{"formula": "TiGeSi", "sg": "Fdd2, orthorhombic", "xc": "r2SCAN", "modulus of rigidity (G) [GPa]": 107, "E [GPa]": 254}
{"formula": "ordered Mg0.2Hg0.8Te", "sg": "I-4, tetragonal", "xc": "HSE06+D3", "net magnetization [μB per atom]": 0.00}
{"formula": "YAuPb", "sg": "F-43m", "xc": "LDA", "net magnetization [μB per atom]": 0.00}
{"formula": "Bi4GeTe7(10-11)", "sg": "P-3m1, trigonal", "xc": "r2SCAN+rVV10", "surface energy [J m⁻²]": 0.48}
{"formula": "BiCd4O(BO3)3", "sg": "Cm, monoclinic", "xc": "r2SCAN", "remark": "without LO-TO splitting", "maximum zone-center phonon frequency (no LO-TO splitting) [1/cm]": 1344}
{"formula": "scheelite-type yttrium vanadate(211)", "sg": "I41/a, tetragonal", "xc": "r2SCAN", "surface energy [J m⁻²]": 1.03}
{"formula": "Ni2ZnP", "sg": "Pnma", "xc": "r2SCAN", "incompressibility [GPa]": 163}
{"formula": "Ti6ZnSb", "sg": "Pm-3, cubic", "xc": "r2SCAN", "remark": "the magnetic order is undecided", "site magnetic moment (max.) [μ_B]": 0.73, "saturation magnetisation μ_0M_s [T]": 0.10, "magnitude of the spin polarization at the Fermi level [%]": 9, "energy of the lowest non-ferromagnetic order relative to the ferromagnetic state [meV per magnetic atom]": -8}
{"formula": "In2(CN2)3", "sg": "R-3c, rhombohedral", "xc": "r2SCAN, averaged at 300 K, over all directions", "avg. mh* [m₀]": 2.85}
{"formula": "MgNiGa4", "sg": "Cmcm, orthorhombic", "xc": "r2SCAN", "modulus of rigidity (G) [GPa]": 35, "E [GPa]": 92}
{"formula": "ZnNiGe2O6", "sg": "C2/c", "xc": "r2SCAN+U", "modulus of rigidity (G) [GPa]": 59, "E [GPa]": 153}
{"formula": "C15 HoRh2(110)", "xc": "r2SCAN", "workfunction [eV]": 3.99}
{"formula": "Sc3Mg2Os(10-12)", "sg": "P-3m1, trigonal", "xc": "r2SCAN", "workfunction [eV]": 3.18}
{"formula": "Tl8Ti8W7O34(SO6)F8(11-2)", "sg": "C2, monoclinic", "xc": "r2SCAN", "remark": "perhaps lowered by a distortion", "surface energy [J m⁻²]": 0.54}
{"formula": "BaBi3", "sg": "C2/m, monoclinic", "xc": "r2SCAN", "minimum site-exchange energy of two unlike atoms [eV]": 1.48}
{"formula": "Ag2ZnAlF7", "sg": "Imma", "xc": "r2SCAN+rVV10", "V/N [Å³ per atom]": 12.4}
{"formula": "VNi47Ge16", "sg": "I4/mmm, tetragonal", "xc": "r2SCAN", "modulus of rigidity (G) [GPa]": 96, "E [GPa]": 250}
{"formula": "YAgAl2", "sg": "Cmcm, orthorhombic", "xc": "r2SCAN", "V/N [Å³ per atom]": 19.7}
{"formula": "barium silicide (BaSi2)", "sg": "I41/amd, tetragonal", "case": "(213) slab", "xc": "r2SCAN", "workfunction [eV]": 2.82}
{"formula": "MgB9N", "sg": "R-3m, rhombohedral", "case": "Br at an interstitial site", "xc": "the study of a defect (r2SCAN, against HSE06's band edges, with one trapped carrier's self-interaction removed)", "ΔHf of the defect at EF = E_VBM + Eg/2 in its most favorable growth limit [eV]": 9.07, "midgap interstitial formation energy E_form relative to the elemental phase [eV]": 7.51}
{"formula": "copper(II) orthovanadate (Cu3V2O8)", "sg": "P-1, triclinic", "xc": "HSE06", "V/N [Å³ per atom]": 12.8, "experiment": "volume 11.98 Å³/atom (diffraction)"}
{"formula": "Fe6CoSi", "sg": "P4/mmm, tetragonal", "xc": "r2SCAN", "minimum site-exchange energy of two unlike atoms [eV]": -0.21}
{"formula": "ZrV2Ga4", "sg": "I4/mmm, tetragonal", "xc": "r2SCAN+rVV10", "net magnetization [μB per atom]": 0.00}
{"formula": "Sr3Ni3Ga4", "sg": "R3m, rhombohedral", "xc": "r2SCAN", "E_f [eV atom⁻¹]": -0.47}